Simulation summary

compound; symmetry; case; measured; theory; remark; result
NiFe; R-3m; (11-20) surface, 7.4 Å film; -; WC; -; "density of states within about 0.2 eV of the Fermi level 1.048 states/eV per atom; spin polarisation near the Fermi level -64.31 %; largest spin moment on one atom 2.909 μB"
sodium lithium carbide (NaLiC2); C2, no. 5; -; -; HSE06@PBE; -; "calculated widest gap near the Fermi level 4.631 eV; calculated gap between filled and empty levels 4.631 eV"
Co-Cu compound CoCu; P4/mmm, no. 123; -; -; revTPSS; -; calculated band gap 0.0 eV
BaSbO2Cl; Cmcm, no. 63; -; -; WC; -; calculated band gap 2.9 eV
tungsten gallium sulfide (W4GaS8); F-43m, no. 216; (001) face, t_film = 9.8 Å; -; DFT-PBE; -; surface energy 0.4 J/m2
Pt-Co-Ni-Al compound PtCoNi2Al4; P4mm, no. 99; -; -; revPBE; -; "density of states within about 0.4 eV of the Fermi level 0.442 states/eV per atom; spin polarisation near the Fermi level 5.20 %; largest spin moment on one atom 0.520 μB"
magnesium cadmium oxide (Mg3CdO4); P3m1, no. 156; -; -; DFT-PBEsol; -; energy of formation -2.3 eV/atom
B20 PtGa; -; (001) face, t_film = 7.5 Å; bulk PtGa (B20, P213): band gap = 0 eV (a metal, no gap); DFT-PBE; -; calculated band gap 0.0 eV
hafnium titanium chloride (HfTiCl8); P2, no. 3; -; -; PET-MAD-S 1.6+D3(BJ) (machine-learned potential); -; bulk modulus 13 GPa
magnesium cadmium zinc oxide (Mg2CdZnO4); P4mm, no. 99; (110) face, t_film = 6.6 Å; -; DFT-PBE; -; calculated band gap 1.4 eV
cobalt copper silicide (CoCuSi2); Pmn2_1, no. 31; (100) face, t_film = 3.4 Å; -; DFT-PBE; -; work function 4.6 eV
wurtzite GaP; -; (10-10) face, t_film = 10.1 Å; GaP (F-43m): ionisation energy = 6.01 eV; PBE0@PBE; -; ionization energy 6.0 eV
zirconium nitride (ZrN); -; slab model of the (10-10) surface, about 8 Å thick, with tantalum in place of the outermost zirconium; -; DFT-PBE; -; "mean distance to the nearest neighbour 2.205 Å; height between the outermost atoms 6.659 Å; distance from a replaced site to the nearest atom of the rest of the film 2.136 Å"
tungsten molybdenum selenide (WMoSe4); P-6m2, no. 187; point defect As_Se (next to 3 W), on 1 of 16 sublattice sites; Mo0.5W0.5Se2 (monolayer, P63/mmc): optical gap = 1.65 eV (monolayer, 12 K, photoluminescence); DFT (LDA); -; "calculated widest gap near the Fermi level 0.460 eV; calculated gap between filled and empty levels 0.000 eV"
YNi2B2C; I4/mmm; (100) surface, 3.5 Å film; -; DFT-PBE; -; surface energy 2.1 J/m2
CaF2-type CoSi2; -; -; -; revPBE; -; "density of states within about 0.2 eV of the Fermi level 0.339 states/eV per atom; mean Fermi velocity 7.514 10⁵ m/s"
Tl-Bi compound TlBi; F-43m, no. 216; (110) face, t_film = 9.7 Å; -; DFT-PBEsol; doubtful: the cells may differ in a second way, such as a distortion that only some of them made, so their differences needn't come from the stated change; surface energy 0.2 J/m2
GeTe; Pnma; -; GeTe (R3m): formation enthalpy = -33.4 kJ/mol (298 K); PBE+SOC; doubtful: it includes the strain energy of another functional's geometry; energy of formation -0.1 eV/atom
anti-CdCl2-type Y2C; -; (11-20) face, t_film = 9.0 Å; Y2C (R-3m): work function = 2.9 eV (polycrystal, photoelectron spectroscopy); DFT (LDA); -; work function 2.9 eV
Co-Ti compound CoTi; Pm-3m, no. 221; (110) face, t_film = 12.5 Å; -; DFT-PBEsol; -; density of states within about 0.2 eV of the Fermi level 0.951 states/eV per atom
ScHfCN; R3m, no. 160; -; -; DFT-PBE; doubtful: the average over energy may be far from the value at the Fermi level itself, and can even change the other way; density of states within about 0.4 eV of the Fermi level 0.114 states/eV per atom
MoWMn2Co4P4; Pm, no. 6; -; -; DFT-PBEsol; -; net moment 0.5 μB/atom
GaTe; -; neutral Ga vacancy in a sheet, 36-atom cell; -; DFT-PBEsol; -; "height between the outermost atoms 5.151 Å; mean outward shift of the defect site's first shell of neighbours -0.652 Å; largest shift of a host atom 1.626 Å"
Fe3Sn; P63/mmc; (0001) surface, 6.4 Å film; -; DFT-r2SCAN; doubtful; "density of states within about 0.2 eV of the Fermi level 0.835 states/eV per atom; spin polarisation near the Fermi level -59.73 %"